## Ag5F4I (I4/m), +1.5% biaxial strain in the (001) plane
HSE06 results
volume: 18 Å³ per atom

## trigonal Ga6Se5S (P3m1, trigonal)
r2SCAN+D3(BJ) results
volume: 24 Å³ per atom

## orthorhombic C7BrF4N (Pna21, orthorhombic), P = 2 GPa
PET-OMAD-S+D3(BJ) (machine-learned potential) results
volume: 12 Å³ per atom
lab value: C7BrF4N (Pna21) at ambient pressure: volume 14.34 Å³/atom (180 K, diffraction)

## tetragonal Rb5CuO2Te (P4/mmm, tetragonal)
SevenNet-0 (machine-learned potential) results
volume: 34 Å³ per atom

## orthorhombic Mo2TaVSe8 (Pmm2, orthorhombic)
HSE06+D3(BJ) results
remark: doubtful
volume: 19 Å³ per atom

## tetragonal Ta2Mn3Al (P4/mmm, tetragonal), -1.2% (110) biaxial strain
PBEsol results
volume: 13 Å³ per atom

## monoclinic V5Se2S2 (C2/m, monoclinic), +3.6% (001) biaxial strain
HSE12s results
volume: 15 Å³ per atom

## rhombohedral Ge5Si8C (R3m, rhombohedral)
MACE-MPA-0 (machine-learned potential) results
volume: 20 Å³ per atom

## hexagonal Hf3Sn (P63/mmc, hexagonal)
HSE06 results
volume: 22 Å³ per atom

## rhombohedral MoNi3 (R-3m, rhombohedral)
MACE-MPA-0 (machine-learned potential) results
volume: 12 Å³ per atom
lab value: MoNi3 (Pmmn): volume 11.90 Å³/atom (diffraction)

## MnAl2TiO6 (R3)
PBEsol results
remark: not the ground state
volume: 9 Å³ per atom

## monoclinic NaSr2Fe2N3 (C2/c, monoclinic)
r2SCAN results
volume: 16 Å³ per atom